Simulation summary

* thallium telluride Tl₂Te₃ (C2/c, No. 15): DFT-r2SCAN average volume per atom 35 Å³ per atom [measured: Tl2Te3 (Cc): volume 32.91 Å³/atom (diffraction)]
* Bi₂ZnO₃Cl₂ (Pnma, No. 62): r²SCAN+D4 calculated density 6.45 g/cc, ΔE vs. competing phases 101 meV per atom
* lithium yttrium sulfide LiYS₂ (I4₁/amd, No. 141): DFT-r2SCAN calculated density 3.22 g/cc, ΔE vs. competing phases 6 meV per atom, E_coh per atom 5.02 eV atom⁻¹
* Ba-Ir-In compound BaIrIn₂ (Cmcm, No. 63): r²SCAN+rVV10 solar absorptivity of a planar surface 44 %, plasmonic figure of merit −ε′/ε″ at 800 nm 0.05
* Zr₃N₂Te₂I₂ (C2/m, No. 12): DFT-HSE06 computed Eg (direct) 0.24 eV
* LaRe2Si2 (I4/mmm): DFT-r2SCAN calculated density 10.30 g/cc, ΔE vs. competing phases 125 meV per atom, E_coh per atom 6.13 eV atom⁻¹, density of states at the Fermi energy 0.71 per eV per atom [measured: LaRe2Si2 (Imma): density 10.42 g/cm³ (single crystal, X-ray density, X-ray diffraction)]
* rhenium cobalt silicide ReCoSi (P4/nmm, No. 129): DFT-r2SCAN ΔHf -0.1 eV atom⁻¹
* Ba2RhPaO6 (Fm-3m): DFT-HSE06 computed bandgap 3.8 eV
* cerium palladium nitride CePdN (P4/nmm, No. 129): DFT-r2SCAN calculated density 7.87 g/cc, ΔE vs. competing phases 104 meV per atom, E_coh per atom 5.40 eV atom⁻¹, density of states at the Fermi energy 0.21 per eV per atom
* NbSeS2 (P21/m): r²SCAN+rVV10 calculated density 5.11 g/cc, E_coh per atom 4.80 eV atom⁻¹, density of states at the Fermi energy 0.297 per eV per atom
* RhAsSe (P2₁3, No. 198): Boltzmann equation in r²SCAN r²SCAN-calculated mean κph at 300 K 26.5 W/m-K
* Pd-Bi compound PdBi₂ (I4/mmm, No. 139): DFT-r2SCAN current spin polarisation (positive for majority spin) 0.0 %, smallest principal plasma frequency 5.49 eV, largest plasma energy ħω_p along any direction 6.63 eV, ρ0λ 12.6 10⁻¹⁶ Ω m², ρ0λ along the optimal transport axis 11.8 10⁻¹⁶ Ω m², ρλ along the worst axis 14.7 10⁻¹⁶ Ω m²